Formula	Symmetry	Case	measured	Method	Remark	Result
Zn6Se2TeS3	P1	-	-	r²SCAN	-	B0 68 GPa
tantalum diboride	#166	-	TaB2 (P6/mmm): volume 8.81 Å³/atom (diffraction)	LDA	-	mean atomic volume 10.1 Å^3/atom
MgCd3SeTe3	#25	+2% axial strain along [010] at fixed cross-section	-	r²SCAN	-	strain energy Es 2.747 meV atom⁻¹; tension-positive uniaxial stress 1.311 GPa
TlGeSbCl6	#149	-	-	OFR2	-	computed bandgap energy 2.47 eV
Ta3N	#187	-	-	r²SCAN	-	computed bandgap energy 0.00 eV
RbSbO2	#15	-	-	r²SCAN	-	θD^el 217.1 K
Ga2B4N3P3	#21	-	-	TM	-	mh* (harmonic average over directions) 0.514 m₀
Ca2ZnAl	#63	-	-	HSE12s	-	near-Fermi-level density of states (DOS, window half-width ≈ 0.2 eV) 0.519 states/eV per atom
CaReF6	#166	using the SrReF6 cell parameters	-	optB88-vdW	-	net magnetic moment μ 0.38 μB per atom
PtPb2	Fm-3m	-	-	MACE-MPA-0 (machine-learned potential)	-	mean atomic volume 26.7 Å^3/atom
NSe	#15	at p = 0.5 GPa	-	HSE06+D3(BJ)	without LO-TO splitting	highest-frequency Γ mode without LO–TO splitting 852 cm⁻¹
LaZnGa2	P4/mmm	-	-	HSE	-	elastic tensor component C13 36.67 GPa; elastic tensor component C33 118.6 GPa; elastic tensor component C44 47.58 GPa; polycrystalline Poisson's ratio ν (Hill average) 0.214; longitudinal sound velocity vl (polycrystalline) 4.250 km/s; polycrystalline shear wave velocity 2.565 km/s